DFT results

- perovskite-type YRh$_{3}$B: r²SCAN volume 14.6 Å³ per atom; vs experiment: volume 14.44 Å³/atom (diffraction)